Simulation summary

## AlCr2B2 MAB phase, ε_biax = -1% in the (100) plane
PET-OMat-S (machine-learned potential) results
atomic volume: 9 Å³ per atom

## Pb2ZrSnO6 in P4mm
SevenNet-l3i5 (machine-learned potential) results
atomic volume: 15 Å³ per atom

## KLiBr3 in R-3c
DFT (PBE) results
atomic volume: 29 Å³ per atom

## SnInAg in F-43m
DFT (PBEsol) results
atomic volume: 25 Å³ per atom

## gamma-copper monobromide in F-43m, uniaxial [111] strain of -1%
optB86b-vdW results
atomic volume: 23 Å³ per atom
measured: unstrained CuBr (F-43m): volume = 23.03 Å³/atom (diffraction)

## Sn2NiPtZr2 in R3m, uniaxial [1-100] strain of +1.5%
DFT (PBE) results
atomic volume: 21 Å³ per atom

## LaMnZn2 in P4/mmm, -3% uniaxial strain along [100]
CHGNet 0.3.0 (machine-learned potential) results
atomic volume: 20 Å³ per atom

## NiAs-type titanium monosulphide, uniaxial [11-20] strain of +1.5%
LAK results
atomic volume: 15 Å³ per atom
measured: unstrained TiS (P63/mmc): volume = 15.18 Å³/atom (diffraction)

## wurtzite aluminium nitride, ε_biax = +0.5% in the (10-10) plane
MEAM (force field) results
atomic volume: 10 Å³ per atom
measured: unstrained AlN (P63mc): volume = 10.43 Å³/atom (diffraction)

## AlGaAsSb in P3m1, external pressure of 1 GPa
CHGNet 0.3.0 (machine-learned potential) results
atomic volume: 26 Å³ per atom

## Zn2MgNi in P4/mmm
DFT (PBE) results
atomic volume: 15 Å³ per atom

## CrKSe2 in R-3m
MACE-MPA-0 (machine-learned potential) results
atomic volume: 24 Å³ per atom

## ordered Sn0.25Ge0.75 in P3m1
DFT-LDA results
atomic volume: 25 Å³ per atom

## Ga2AlN3 in Cm
MACE-MPA-0 (machine-learned potential) results
atomic volume: 11 Å³ per atom

## ordered Mg0.25Zn0.75O in P3m1, ε_biax = -1.2% in the (0001) plane
DFT (PBEsol) results
atomic volume: 12 Å³ per atom

## ordered WSe1.75Te0.25 in P3m1, ε_biax = +3% in the (0001) plane
PET-MAD-S 1.6+D3(BJ) (machine-learned potential) results
atomic volume: 22 Å³ per atom

## NiPt2TiSi4 in Pm
DFT (PBE) results
atomic volume: 15 Å³ per atom

## ordered Sn0.5Ge0.5Se in Pmn21
DFT-LDA results
atomic volume: 24 Å³ per atom

## MgSi2 in R-3m, uniaxial [0001] strain of +1.6%
CHGNet 0.3.0 (machine-learned potential) results
atomic volume: 20 Å³ per atom

## HfGe2NbO8 in C222, uniaxial [010] strain of +1.2%
PET-OMat-S (machine-learned potential) results
atomic volume: 13 Å³ per atom

## B2 AgMg in Pm-3m
r2SCAN meta-GGA results
atomic volume: 18 Å³ per atom
measured: volume = 16.85 Å³/atom (diffraction)

## Nb3TaSi3Ge in Pm, uniaxial [001] strain of -1.2%
PET-MAD-S 1.6 (machine-learned potential) results
remark: doubtful: it relaxed to a cell whose proportions differ from the given one's by over 8%
atomic volume: 16 Å³ per atom

## ordered Hf0.75Ti0.25N in R-3m, ε_biax = +2% in the (0001) plane
optB88-vdW results
atomic volume: 12 Å³ per atom

## Co6WTa in P4/mmm, ε_biax = +0.8% in the (001) plane
r2SCAN meta-GGA results
atomic volume: 12 Å³ per atom

## zinc indium selenide in I-4
r2SCAN meta-GGA results
atomic volume: 27 Å³ per atom
measured: volume = 26.60 Å³/atom (diffraction)

## ordered Hf0.5Zr0.5O2 in P-4m2, ε_biax = -0.75% in the (001) plane
DFT (PBEsol) results
atomic volume: 11 Å³ per atom

## ordered Ta0.5Nb0.5N in P-6m2
DFT (PBEsol) results
atomic volume: 10 Å³ per atom

## In2CdSe2Te2 in Fmm2
DFT (PBE) results
atomic volume: 34 Å³ per atom

## BiInCs2BrCl5 in I4mm
DFT (PBE) results
atomic volume: 39 Å³ per atom

## ordered In0.2Ga0.8Sb in Cm
DFT (PBEsol) results
atomic volume: 30 Å³ per atom

## aluminium antimonide in F-43m, ε_biax = -2.4% in the (001) plane
PET-MAD-S 1.6+D3(BJ) (machine-learned potential) results
atomic volume: 28 Å³ per atom
measured: unstrained AlSb (F-43m): volume = 28.86 Å³/atom (diffraction)

## ZrHfSi2O8 in Amm2
DFT (PBEsol) results
atomic volume: 11 Å³ per atom